Task: estimate the PBE result for barium-site lanthanum (La<sub>Ba</sub>) in Ba2 Nb1 O6 Ti1 [#123] (doped with 25% lanthanum).
Answer: density of states within about 0.4 eV of the Fermi level 0.277 states/eV per atom

Task: estimate the HSE06 result for Eu3Sb5O12 [I-43m].
Answer: theoretical gap between filled and empty levels 2.156 eV and largest spin moment on one atom 5.891 μB

Task: estimate the HSE06 result for lanthanum-site zirconium (Zr<sub>La</sub>) in rhombohedral perovskite LaAlO<sub>3</sub> (substitution level 1/8).
Answer: theoretical widest gap near the Fermi level 3.566 eV, theoretical gap between filled and empty levels 1.450 eV, net spin moment of the cell 1 μB and largest spin moment on one atom 0.395 μB
In the lab, undoped LaAlO3 (R-3c) shows a band gap of 5.6 eV (single crystal, optical measurement).

Task: estimate the WC result for Cu [#225].
Answer: density of states within about 0.2 eV of the Fermi level 0.300 states/eV per atom and mean Fermi velocity 10.85 10⁵ m/s

Q: What does LDA give for C2 Ta1 Y1 [#166]?
A: The lattice constant a is 3.249 Å, the lattice constant c is 16.53 Å, the density is 9.692 g/cm³, the mean distance to the nearest neighbour is 2.278 Å and the shortest distance between two atoms is 2.225 Å.

Q: What does PBE give for Ta1 W1 [#65]?
A: The energy of formation is -0.1 eV per atom.

Task: estimate the PBEsol result for a neutral vacant hafnium site (Va<sub>Hf</sub>) in Hf3 N8 Si3 [#146] (28-atom supercell).
Answer: net spin moment of the cell 1.913 μB and largest spin moment on one atom 0.386 μB

Q: What does PBEsol give for the (11-20) face of Al2 C1 Te1 [#160] (thickness t = 7.2 Å)?
A: The ionization potential is 4.7 eV.

Q: What does PBEsol give for a (110) thin film of C1 In1 N1 Zr1 (~9 Å thick, indexed on the ordered crystal's axes, outermost In replaced by Al)?
A: The work function is 4.0 eV.

Task: estimate the PBEsol result for the (001) surface of LaTiGe2 [Cmcm] (6.2 Å film).
Answer: surface energy 1.5 J/m²

Q: What does PBE+D3(BJ) give for the (010) face of orthorhombic CuSe<sub>2</sub> (thickness t = 12.5 Å)?
A: The density of states within about 0.2 eV of the Fermi level is 0.526 states/eV per atom.

Task: estimate the LDA result for a two-dimensional crystal of Mo1 S6 Ta1 W1 [#8] (layer number N = 1).
Answer: work function 6.0 eV

Q: What does vdW-DF-cx give for the (101) surface of SrCo2As2 [I4/mmm] (7.5 Å film) (remark: doubtful: it includes the strain energy of another functional's geometry)?
A: The surface energy is 1.3 J/m².

Task: estimate the PBE result for Zn substituting for Ni in Ni [Fm-3m] (1 in 27).
Answer: density of states within about 0.4 eV of the Fermi level 1.440 states/eV per atom, spin polarisation near the Fermi level -63.56 % and largest spin moment on one atom 0.670 μB

Task: estimate the PET-OMat-S (machine-learned potential) result for Ti substituting for Sc (site 1 of 2) in Sc3In2N5 [C2/m] (1 in 9).
Answer: substitution energy 1.2 eV

Task: estimate the PBE result for the (010) face of Cd3 Se2 Te2 Zn1 [#8] (thickness t = 4.4 Å).
Answer: electron affinity 3.6 eV

Q: What does PET-OMAD-S+D3(BJ) (machine-learned potential) give for a two-dimensional crystal of Se1 Te1 W1 [#186] (2 layers thick)?
A: The cleavage energy is 1.1 J/m².

Q: What does PBE+D3(BJ) give for a neutral vacant indium site (Va<sub>In</sub>) in Ga1 In1 S1 Se1 [#160] (28-atom simulation cell, with respect to the elemental phases)?
A: The defect formation energy is 2.6 eV.

Q: What does PBE give for a (111) thin film of Mn1 Ni3 (thickness ≈ 8 Å, Pd substituted for the outermost Ni)?
A: The work function is 5.1 eV.

Task: estimate the TPSS result for Al1 C1 Sc1 Te1 [#160].
Answer: theoretical widest gap near the Fermi level 0.680 eV and theoretical gap between filled and empty levels 0.680 eV

Task: estimate the MACE-MPA-0 (machine-learned potential) result for a neutral Li interstitial in CuAu-I ordered InGaAs2 [P-4m2] (32-atom cell, from the pure elements).
Answer: defect formation energy -0.4 eV

Task: estimate the PET-OMAD-S (machine-learned potential) result for the (001) face of cubic NbC (thickness t = 11.2 Å).
Answer: surface energy 1.4 J/m²
As measured, NbC (Fm-3m) has a mean surface energy of 2.35 J/m².

Task: estimate the PET-MAD-S 1.6 (machine-learned potential) result for ordered NbAs<sub>0.5</sub>P<sub>0.5</sub> [#44].
Answer: volume 17 Å³ per atom

Q: What does PET-OMat-S (machine-learned potential) give for a neutral vacant scandium site (Va<sub>Sc</sub>) in ordered Sc<sub>0.5</sub>Al<sub>0.5</sub>N [#12] (32-atom simulation cell, with respect to the elemental phases)?
A: The defect formation energy is 8.7 eV.

Task: estimate the PBE+D3(BJ) result for the (0001) face of hexagonal Na<sub>3</sub>P [#194] (thickness t = 4.4 Å) (remark: doubtful: it includes the strain energy of another functional's geometry).
Answer: surface energy 0.5 J/m²

Task: estimate the PBEsol result for rubidium-site barium (Ba<sub>Rb</sub>) in CsCl-type RbI [#221] (substitution level 1/16) (remark: doubtful).
Answer: net spin moment of the cell 0.249 μB and largest spin moment on one atom 0.078 μB

Q: What does r2SCAN give for a neutral O vacancy (site 2 of 3) in NbTi3O8 [Cmmm] (24-atom cell) (remark: doubtful: the average over energy may be far from the value at the Fermi level itself, and can even change the other way)?
A: The density of states within about 0.4 eV of the Fermi level is 0.482 states/eV per atom.

Q: What does PBEsol give for Pd substituting for Co in NiCo2S4 [I41/amd] (1 in 8)?
A: The substitution energy is 0.8 eV.

Q: What does PBEsol give for ordered Sn<sub>0.25</sub>Ge<sub>0.75</sub> [#156]?
A: The volume is 26 Å³ per atom.

Task: estimate the PBEsol result for the (100) face of ordered SnS<sub>0.5</sub>Se<sub>0.5</sub> [#31] (thickness t = 8.2 Å).
Answer: theoretical smallest direct gap 0.997 eV

Q: What does LDA give for S2 Ta1 [#166]?
A: The theoretical band gap is 0.0 eV.

Task: estimate the PBEsol result for the (11-20) face of Cd1 H2 Sn1 Sr1 [#156] (thickness t = 11.9 Å).
Answer: electron affinity 3.9 eV